| Formula | Symmetry | System | Functional | Remark | Result | observed |
|---|---|---|---|---|---|---|
| MgSc3In | Cmcm | (001)-oriented surface, film 7.0 angstroms in thickness | DFT-PBEsol | - | density of states within about 0.2 eV of the Fermi energy 1.359 states/eV per atom | - |
| Cs3CdCl5 | I4/mcm | neutral Cs self-interstitial, 36-site supercell | DFT-HSE06 | - | calculated largest gap near EF 3.018 eV; calculated electronic gap between occupied and empty levels 1.237 eV; net spin magnetization integrated over the cell 1 Bohr magnetons; largest local spin magnetic moment μ_spin 0.158 Bohr magnetons | - |
| Ru2Ni6SiGe3 | Pm | - | DFT-r2SCAN | - | ΔHf -0.33 eV atom⁻¹ | - |
| MgGa | P-6m2 | - | DFT-PBEsol | - | mean atomic volume 19.2 Å³/atom | MgGa (I41/a): volume = 19.16 Å³/atom (diffraction) |
| Mg2SSe | Pmmn | (100)-oriented surface, film 7.5 angstroms in thickness | DFT (LDA) | - | E_vac − E_CBM 4.14 eV | - |
| Ba2AuSe | Pmmn | (010)-oriented surface, film 13.1 angstroms in thickness | DFT (LDA) | - | vacuum work function 2.16 eV | - |
| Ca2LaY | P4mm | - | MS-PBEl | - | density of states within about 0.2 eV of the Fermi energy 1.422 states/eV per atom; average Fermi velocity 1.755 10⁵ m/s | - |
| Ga5P2Sb3 | Imm2 | - | DFT-HSE06 | - | ΔHf -0.31 eV atom⁻¹ | - |
| Al3PAsSb | P3m1 | - | DFT-HSE06 | - | calculated largest gap near EF 1.089 eV; calculated electronic gap between occupied and empty levels 1.089 eV | - |
| Cs2KRbCa4Bi4 | I4mm | - | DFT (LDA) | - | effective mass of electrons 0.17 m_0 | - |
| TaW2MoN4 | P-6m2 | (11-20) surface, 7.1 Å film | DFT-PBEsol | - | vacuum work function 4.37 eV | - |
| MgZn3Se3Te | R3m | (11-20)-oriented surface, film 10.3 angstroms in thickness | optB86b-vdW | - | E_vac − E_CBM 3.95 eV | - |
| RbAlS2 | C2/c | - | WC | - | median of the energy distribution of optical transitions 7.027 eV | - |
| IrCoCuAl | F-43m | (110)-oriented surface, film 6.2 angstroms in thickness | HSE03 | doubtful: it includes the strain energy of another functional's geometry | E_surf 1.76 J/m² | - |
| Ti3NbGe8 | C222 | Hf replacing Ti (site 2 of 2), sublattice concentration 1/6 | DFT-PBEsol | - | substitution energy 0.03 eV | - |
| Th2Ge | I4/mcm | (101)-oriented surface, film 9.3 angstroms in thickness | DFT-PBEsol | - | density of states within about 0.2 eV of the Fermi energy 1.064 states/eV per atom | - |
| VHf4TaC6 | P1 | neutral C vacancy (next to 4 Hf and 2 V), 36-site supercell | mBEEF | - | density of states within about 0.4 eV of the Fermi energy 0.262 states/eV per atom | - |
| SiO2 | P6322 | Li replacing Si, sublattice concentration 1/12 | GW (G0W0@r2SCAN) | - | calculated largest gap near EF 3.861 eV | undoped SiO2 (phase not stated): band gap = 9.0 eV (300 K) |
| Zr4CuC2N | R-3m | neutral Zr vacancy (3-fold site), 32-atom cell, from the pure elements | DFT-HSE06 | doubtful: it includes the strain energy of another functional's geometry | energy of formation 4.48 eV | - |
| IrRhNiAl3 | P3m1 | Zn replacing Al (next to 3 Ir, 2 Ni and 3 Rh), sublattice concentration 1/18 | DFT-PBEsol | doubtful | substitution energy 1.01 eV | - |
| Ti3In | P4/mmm | - | DFT-PBEsol | - | mean atomic volume 17.6 Å³/atom | - |
| CoTeO3 | Pnma | (001)-oriented surface, film 5.3 angstroms in thickness | DFT-HSE06 | not the ground state | net magnetic moment μ 0.60 μB per atom | - |
| Ti5AuIn4 | P4/mmm | - | PET-MAD-S 1.6 (machine-learned potential) | - | G_VRH 47.82 GPa; Young's modulus (Voigt–Reuss–Hill average) 123.2 GPa; second-order elastic constant C11 157.1 GPa; second-order elastic constant C12 55.37 GPa; second-order elastic constant C13 76.14 GPa; second-order elastic constant C33 143.4 GPa | - |
| LaYSbBi | R3m | Se replacing Sb, sublattice concentration 1/7 | DFT-r2SCAN | - | density of states within about 0.4 eV of the Fermi energy 0.141 states/eV per atom | - |
| PbB2Se4 | I422 | (100)-oriented surface, film 3.7 angstroms in thickness | DFT-HSE06 | - | E_vac − E_CBM 4.26 eV | - |
| Sn3PtS5Te3 | Cm | Al substituting for Sn (site 1 of 3), 1 in 6 | rVV10 | - | substitution energy -1.14 eV | - |
| Tl2ZnF4 | I4/mmm | (100)-oriented surface, film 6.2 angstroms in thickness | DFT-HSE06 | - | calculated band gap 3.97 eV | - |
| Ba2Sr3InGa5 | P-6m2 | Sc replacing Sr (14-fold site), sublattice concentration 1/12 | DFT-HSE06 | - | density of states within about 0.4 eV of the Fermi energy 0.490 states/eV per atom | - |
| Pt3CuAl2 | P4/mmm | (110)-oriented surface, film 6.0 angstroms in thickness | DFT-r2SCAN | - | mean nearest-neighbour (NN) spacing 2.533 Å; geometric slab thickness excluding atomic radii 4.407 Å; shortest interatomic contact 2.459 Å | - |
| URhIn | P-62m | - | DFT-HSE06 | - | net magnetic moment μ 0.80 μB per atom | - |
| Ti6C2N | P42/mnm | - | DFT-PBEsol | - | B0 204 GPa | - |
| ScZrZn2 | P4/mmm | (110)-oriented surface, film 11.5 angstroms in thickness | HSEsol+SOC | - | density of states within about 0.2 eV of the Fermi energy 0.540 states/eV per atom | - |